Simulation summary

wurtzite GaN; PBE+D3; static permittivity: 10.5 [expt.: static permittivity = 10 (300 K)]
aragonite (CaCO$_3$); r²SCAN0; static permittivity: 8.4 [expt.: static permittivity = 8.67 (aragonite, at 1 MHz)]
CaTa$_2$O$_6$ (Pnma); r²SCAN+rVV10; static permittivity: 37.0 [expt.: CaTa2O6 (phase not stated): static permittivity = 21.2 (ceramic, sintered at 1600 C)]
copper metaborate (I-42d, No. 122); HSE06+D3; static permittivity: 5.7 [expt.: static permittivity = 5.3 (tetragonal, ceramic, 293 K, terahertz time domain spectroscopy)]
zinc-blende ZnTe; r2SCAN meta-GGA; static permittivity: 10.5 [expt.: static permittivity = 9.86 (298 K)]
chalcopyrite ZnSiP$_2$; r2SCAN meta-GGA; static permittivity: 11.1 [expt.: static permittivity = 11.52 (average over crystal directions)]
alpha-Al$_2$O$_3$; r2SCAN meta-GGA; static permittivity: 9.8 [expt.: static permittivity = 9 (corundum, 298 K, at 60 Hz)]
α-LiFePO$_4$; r²SCAN+rVV10, with HSE06's ε∞; static permittivity: 8.0
alpha-SnSe; revPBE+D3; static permittivity: 65.0 [expt.: static permittivity = 45 (orthorhombic, distorted NaCl)]
monoclinic NdPO$_4$; HSE06 hybrid DFT; static permittivity: 11.0 [expt.: static permittivity = 10.3 (ceramic, microwave frequency)]
SrGa2S4 (Fddd); DFT-LDA; static permittivity: 9.3 [expt.: static permittivity = 14 (orthorhombic)]
LiGdF4 (I41/a); DFT (PBE); static permittivity: 9.0
chalcopyrite-type ZnGeP$_2$; r2SCAN meta-GGA; static permittivity: 12.1 [expt.: static permittivity = 11.48 (chalcopyrite)]
rock-salt RbBr (Fm-3m); r2SCAN meta-GGA; static permittivity: 4.8 [expt.: static permittivity = 4.9 (NaCl structure, 298 K)]
BaTe4O9 (C2/c); r²SCAN+D4; static permittivity: 18.2 [expt.: BaTe4O9 (monoclinic): static permittivity = 17.5 (ceramic, microwave)]
double perovskite La$_2$MgTiO$_6$; BLYP; static permittivity: 39.4 [expt.: static permittivity = 29 (ceramic, microwave frequency)]
spinel CoCr$_2$O$_4$; r²SCAN+D4, with HSE06's ε∞; static permittivity: 10.4
Ca3ZrSi2O9 (P21/c); PBE+D3; static permittivity: 12.5 [expt.: static permittivity = 10.6 (ceramic, at microwave frequency)]
stolzite (PbWO$_4$); r²SCAN+rVV10; static permittivity: 20.6 [expt.: static permittivity = 21.4 (ceramic, microwave frequency)]
zabuyelite (Li2CO3) (C2/c); r²SCAN0; static permittivity: 5.1 [expt.: static permittivity = 4.9 (monoclinic, at 166 kHz)]
beryllonite (NaBePO4) (P21/c); PBE0; static permittivity: 6.7
LaPO$_4$ (P2$_1$/c); r2SCAN meta-GGA; static permittivity: 12.0 [expt.: static permittivity = 11.1 (ceramic, at microwave frequency)]
PbHfO3 (Pbam); BLYP; static permittivity: 123.0 [expt.: static permittivity = 90 (powder)]
CdCl2-type NiCl$_2$; r²SCAN+U+rVV10, with HSE06's ε∞; static permittivity: 5.3
scheelite-type NaIO$_4$; revPBE; static permittivity: 13.8 [expt.: static permittivity = 6.3 (scheelite structure, polycrystal, 298 K)]
kyawthuite (BiSbO$_4$); r²SCAN0; static permittivity: 18.2 [expt.: static permittivity = 19.3 (powder, microwave dielectric measurement)]
K$_2$Mo$_3$O$_{10}$ (C2/c); PBE+U; static permittivity: 10.9 [expt.: static permittivity = 5.6 (ceramic, microwave, sintered at 520 C)]
KF (Fm-3m); revPBE+D3; static permittivity: 6.1 [expt.: static permittivity = 5.46]
ilmenite NiTiO$_3$; B3LYP; static permittivity: 20.4 [expt.: static permittivity = 18 (ceramic)]
monoclinic Na$_3$AlF$_6$; r²SCAN+D4; static permittivity: 6.0 [expt.: static permittivity = 8.13 (cryolite)]
Bi2ZnB2O7 (Pba2); r²SCAN0; static permittivity: 19.2 [expt.: static permittivity = 36.8 (orthorhombic, single crystal, 298 K, component eps11, constant stress)]
kotoite (Mg$_3$(BO$_3$)$_2$); HSE06 hybrid DFT; static permittivity: 7.3 [expt.: static permittivity = 7.2 (ceramic, at 16 GHz)]